Calculated properties

Crystal & Symmetry & lab value & Method & Remark & Result \\
\hline
FeScTaO5 & Cmc21 & - & r2SCAN+U & - & largest atomic moment 3.39 μB; magnetisation 0.00 T; lead of parallel spins over the best other order -9 meV per magnetic atom \\
RuReO6 & R-3 & - & r²SCAN & - & largest atomic moment 0.99 μB; magnetisation 0.00 T; size of the spin polarisation at Fermi level 0.00 %; lead of parallel spins over the best other order -132 meV per magnetic atom \\
BiCuVO6 & P-1 & - & r2SCAN+rVV10 & the magnetic order is undecided & largest atomic moment 0.56 μB; magnetisation 0.03 T; size of the spin polarisation at Fermi level 92 %; lead of parallel spins over the best other order 1 meV per magnetic atom \\
BaBiCuF7 & P4/nmm & - & r²SCAN & - & largest atomic moment 0.76 μB; magnetisation 0.00 T; lead of parallel spins over the best other order -1 meV per magnetic atom \\
NiPd11Tl4H3 & P4/mmm & - & r²SCAN & - & largest atomic moment 0.71 μB; magnetisation 0.00 T; size of the spin polarisation at Fermi level 0.00 %; lead of parallel spins over the best other order -8 meV per magnetic atom \\
KFeO2 & R3 & KFeO2 (Pbca): ordered moment 3.91 μB (for Fe, neutron powder diffraction) & r²SCAN & - & largest atomic moment 3.55 μB; magnetisation 0.00 T; lead of parallel spins over the best other order -366 meV per magnetic atom \\
CsAgFeCrV2O9 & P21/m & - & r2SCAN+U & the magnetic order is undecided & largest atomic moment 3.94 μB; magnetisation 0.10 T; lead of parallel spins over the best other order -9 meV per magnetic atom \\
Cu3SnO4 & P21/c & - & r2SCAN+rVV10 & the magnetic order is undecided & largest atomic moment 0.58 μB; magnetisation 0.13 T; size of the spin polarisation at Fermi level 97 %; lead of parallel spins over the best other order 0.0 meV per magnetic atom \\
CuCd2O3 & C2/c & - & r2SCAN+U & - & largest atomic moment 0.63 μB; magnetisation 0.00 T; lead of parallel spins over the best other order -7.4 meV per magnetic atom \\
NiGeRuO5 & P-1 & - & r2SCAN+U & - & largest atomic moment 1.64 μB; lead of parallel spins over the best other order -43 meV per magnetic atom \\
VWSn2 & C2/m & - & r²SCAN & - & largest atomic moment 2.14 μB; magnetisation 0.00 T; size of the spin polarisation at Fermi level 1 %; lead of parallel spins over the best other order -73 meV per magnetic atom \\
Fe3B5 & P21/m & - & r²SCAN & the magnetic order is undecided & largest atomic moment 1.97 μB; magnetisation 0.76 T; size of the spin polarisation at Fermi level 21 %; lead of parallel spins over the best other order 0.0 meV per magnetic atom \\